First-principles data

At the MACE-MPA-0 (machine-learned potential) level, rock-salt AgCl (Fm-3m) (-3% biaxial strain in the (110) plane) shows a volume per atom of 22.0 A^3/atom. As measured, unstrained AgCl (Fm-3m) has a volume of 21.33 Å³/atom (diffraction).

According to PBEsol, stannite-type CuZn2GaS4 has a calculated direct band gap of 1.282 eV.

According to PET-OMAD-S (machine-learned potential), NbV4Si3 (I4/mcm) has a lowest optical phonon frequency at Γ (imaginary shown as negative) of 117.1 cm-1.

According to PBEsol, AgCuSnSe3 (Cm, #8) (+0.75% uniaxial strain along [100]) has a cell length a of 13.71 angstrom, a b of 4.139 angstrom, a unit-cell edge length c of 5.815 angstrom, a ρ_calc of 5.867 g/cm^3, a mean nearest-neighbour distance of 2.451 angstrom and a shortest Cu nearest-neighbour distance of 2.375 angstrom.

At the HSE06@PBE level, a sheet of InGaSe2 (-1% uniaxial strain along a shortest lattice vector) (remark: doubtful) shows an E_vac − E_CBM of 4.00 eV.

According to PBEsol, Ge2SiN4 (P2_1/m, #11) (-1% uniaxial strain along [100]) has a distance from Si to its farthest first-shell neighbor of 1.767 angstrom and an average strain perpendicular to the loading direction of 0.301 %.

According to PBEsol, BiVO4 (P4/nbm) (+0.8% uniaxial strain along [100]) has a volume per atom of 12.5 A^3/atom. Experiment gives unstrained BiVO4 (Pbcn) a volume of 13.51 Å³/atom (diffraction).

According to PBE, ScIn2GaO6 (R3, #146) (-2% biaxial strain in the (0001) plane) has an electron effective mass m* of 0.28 m₀.

At the PBEsol level, vanadium aluminum carbide MAX phase (P6_3/mmc, #194) (-2% biaxial strain in the (0001) plane) shows a volume per atom of 11.4 A^3/atom.

At the PBE level, rutile magnesium fluoride (P4_2/mnm, #136) (+1.5% biaxial strain in the (001) plane) shows a (001) out-of-plane strain of -0.864 %.

At the MACE-MPA-0 (machine-learned potential) level, cubic Mn3Ga (Fm-3m, #225) (+3% uniaxial strain along [110]) shows a volume per atom of 12.6 A^3/atom.

According to GW (G0W0@PBE), InGa2P3 (Cm, #8) (+2.25% uniaxial strain along [100]) has a calculated direct band gap of 1.762 eV.

According to PBEsol, ScInO3 (R3c, #161) (remark: doubtful) has an electron effective mass m* of 0.39 m₀.

At the GFN1-xTB (tight binding) level, SiGe7 (P3m1, #156) shows a B0 of 70 GPa.

At the PBEsol level, B3Nb3N8 (P-6, #174) shows a volume per atom of 11.0 A^3/atom.

At the PBE level, lanthanum gadolinium oxide (LaGdO3) (P3m1, #156) (+1% biaxial strain in the (0001) plane) shows a cell length a of 3.884 angstrom, a unit-cell edge length c of 6.001 angstrom, a ρ_calc of 7.288 g/cm^3, a mean nearest-neighbour distance of 2.365 angstrom, a shortest La nearest-neighbour distance of 2.372 angstrom and a distance from La to its farthest first-shell neighbor of 2.640 angstrom.

According to PBE, SiGe (P3m1) (on the lattice of SiSn) has a calculated energy gap of 0.00 eV. As measured, Si0.5Ge0.5 (alloy, amorphous) has an optical gap of 1.43 eV (film, hydrogenated a-Si,Ge:H, about 50 at.% Ge, magnetron sputtered, Tauc plot).

At the PBE level, vacancy-ordered double perovskite Cs2SnCl6 (Fm-3m) shows a calculated energy gap of 2.67 eV. Experiment gives it a band gap of 3.9 eV (vacancy-ordered double perovskite).

According to MACE-MPA-0 (machine-learned potential), Co3Cu3Sb2 (P-4m2, #115) has a ΔEf of 0.13 eV per atom.

At the PBE level, Ca2PI (R-3m, #166) shows an electron effective mass m* of 0.49 m₀.

According to PET-OMat-S (machine-learned potential), half-Heusler GdNiSb has a volume per atom of 21.9 A^3/atom.

According to r²SCAN+D3(BJ), lithium tellurite (Li2TeO3) (Cmm2, #35) has a ρ_calc of 3.694 g/cm^3, a mean nearest-neighbour distance of 1.896 angstrom, a cell length a of 4.105 angstrom, a b of 10.09 angstrom, a unit-cell edge length c of 4.112 angstrom and a mean radius of the first coordination shell around the lithium site of 1.889 angstrom.

At the HSEsol level, ScBi2FeO6 (R3, #146) (+1.5% uniaxial strain along [0001], other dimensions held) (remark: not the ground state) shows a largest local magnetic moment (spin contribution) of 3.971 Bohr magnetons.

According to WC, In3PAsSb (Imm2, #44) has a ΔEf of -0.13 eV per atom.